First-principles data

Compound, Symmetry, Case, experiment, Method, Result
monoclinic BiAsO3, "P21/c, #14", -, -, "an optimally tuned hybrid (PBE-based, with a spin-orbit correction)", excess of the minimum direct energy gap over Eg as predicted by the optimally tuned hybrid 0.32 eV
trigonal Ir11AgSn10Te2, "P-3m1, #164", -, -, DFT (r2SCAN), average volume per atom 20 Å^3/atom
orthorhombic GdScO3, "Pnma, #62", -, -, "a learned potential, on slabs that it relaxed and DFT didn't", "weighted surface energy ⟨γ⟩ from the Wulff construction (slabs optimised with an ML potential, not with DFT) 1.57 J m⁻²; surface area share of the dominant form in the equilibrium morphology (slabs relaxed by ML potential, not DFT) 61 %; equilibrium morphology flatness from MLFF-optimised slabs without DFT re-optimisation 1.02; equilibrium morphology elongation (slabs optimised with an ML potential, not with DFT) 1.05; sphericity of the equilibrium crystal shape from slabs relaxed with a machine-learning potential rather than DFT 0.93"
K2Y2S3, R-3m, -, -, optB86b-vdW, average volume per atom 28 Å^3/atom
rhombohedral Sb2Se3, -, without spin polarization, Sb2Se3 (Pnma): volume = 26.92 Å³/atom (diffraction), r2SCAN+rVV10, average volume per atom 27 Å^3/atom
orthorhombic Ir6ZnGa4Al, "Immm, #71", -, -, DFT (r2SCAN), shear elastic modulus 105 GPa; Young's modulus 275 GPa
trigonal NaTlF4, "P3, #143", -, -, r2SCAN+rVV10, mass density 7.16 g/cc; E_compound − E_competing phases -19 meV atom⁻¹; E_coh 3.59 eV per atom
Ta2BC, Cmcm, (111) surface, -, DFT (r2SCAN), surface energy σ 2.3 J m⁻²